formula  symmetry  system  lab value  functional  remark  result
Tl2Ga2S3Te  Pm  -  -  PET-OMat-S (machine-learned potential)  doubtful: it relaxed to a cell whose proportions differ from the given one's by over 8%  lowest q = 0 optical phonon frequency ν_opt (minus sign if imaginary) 34.12 cm⁻¹
Ta2MnS2Se4  P3m1  -  -  rev-vdW-DF2  -  formation energy per atom -0.68 eV/atom
Ti3WCu2  P4/mmm  -  -  DFT (PBEsol)  -  bulk modulus B0 156 GPa
orthorhombic Ag₂Te₃  No. 71  -  -  DFT-LDA  -  mean atomic volume 27.6 Å³/atom
trigonal ZnPb₅S₃Te₃  No. 156  -  -  r2SCANh  -  calculated minimum direct band gap 1.512 eV; median ħω of optical transitions 3.281 eV
HfV2C2  R-3m  +3% uniaxial strain along [11-20]  -  MVS  -  density of states N(E) averaged over approximately EF ± 0.2 eV 0.403 states/eV per atom
triclinic PbBa  No. 2  -  -  HSE06 hybrid DFT  -  density of states N(E) averaged over approximately EF ± 0.2 eV 0.362 states/eV per atom
rhombohedral LaGaO3  R-3c  -  volume 11.91 Å³/atom (diffraction)  MS1  -  mean atomic volume 11.9 Å³/atom
Ga2SSe2  C2/m  on the lattice of Sc2SSe2  -  r2SCAN meta-GGA  -  mh* (harmonic average over directions) 0.623 m0
CaSiSe3  Pm-3m  -  -  r2SCAN meta-GGA  -  calculated band gap 0.00 eV
rhombohedral Ga₅In₂PSb₆  No. 160  -  -  r2SCAN meta-GGA  -  unit-cell edge length a 4.358 angstrom; c lattice constant 75.00 angstrom; mass per unit volume 5.411 g/cm³; mean nearest-neighbour (NN) spacing 2.630 angstrom; d_min(Sb–first shell) 2.649 angstrom; longest Sb bond length in the first coordination shell 2.821 angstrom
tetragonal CoSc₂Mg₂  No. 139  pressurized to 4 GPa  -  PBEsol+SOC  -  maximum absolute site-resolved orbital moment m_orb 0.031 μB
monoclinic MoNbS₄  No. 10  -  -  DFT-LDA  -  density of states N(E) averaged over approximately EF ± 0.2 eV 0.502 states/eV per atom
cubic MoTa₂Ti  No. 225  -  -  DFT (PBEsol)  without LO-TO splitting  ω_max(Γ) 233 cm⁻¹
Ti4RuPd  P4/mmm  -  -  r2SCAN meta-GGA  -  formation energy per atom -0.52 eV/atom
monoclinic SnHf₂SSe₅  No. 8  -  -  HSE06+D3(BJ)  -  calculated minimum direct band gap 1.164 eV
In2S3  R-3c  +1% uniaxial strain along [11-20]  unstrained In2S3 (R-3c): volume 21.83 Å³/atom (diffraction)  PET-OMAD-S (machine-learned potential)  -  mean atomic volume 22.0 Å³/atom
RbNaMoF6  P312  -  -  SevenNet-0 (machine-learned potential)  without LO-TO splitting  ω_max(Γ) 541 cm⁻¹
orthorhombic Sn₃Pd  No. 59  under biaxial strain of +1% in the (001) plane  -  DFT (PBEsol)  -  E_strain 0.857 meV atom⁻¹; average of the two in-plane principal stresses (tension taken as positive) 0.633 GPa
tetragonal Au₃Hf₅  No. 123  -  -  HSE06 hybrid DFT  -  lowest q = 0 optical phonon frequency ν_opt (minus sign if imaginary) 41.73 cm⁻¹
orthorhombic MnHf₄  No. 72  +1% biaxial strain parallel to (001), zero out-of-plane strain  -  DFT (PBEsol)  -  mean nearest-neighbour (NN) spacing 2.649 angstrom; d_min(Hf–first shell) 2.569 angstrom; longest Hf bond length in the first coordination shell 3.476 angstrom
triclinic Hg₃GeO₄  No. 1  under biaxial strain of +1.5% in the (100) plane  -  HSE06+D3(BJ)  -  calculated band gap 2.78 eV
orthorhombic Zr₂SnBaO₆  No. 38  -  -  SCAN  -  me* 0.72 m0
tetragonal AlW₄Mo₅  No. 123  lattice fixed to that of Ta₅W₄Al  -  SevenNet-l3i5 (machine-learned potential)  -  elastic constant C44 51.32 GPa; Hill-averaged Poisson ratio 0.367; longitudinal acoustic velocity (polycrystalline average) 4.495 km s⁻¹; vt (polycrystal) 2.060 km s⁻¹; Debye temperature from elastic constants 269.0 K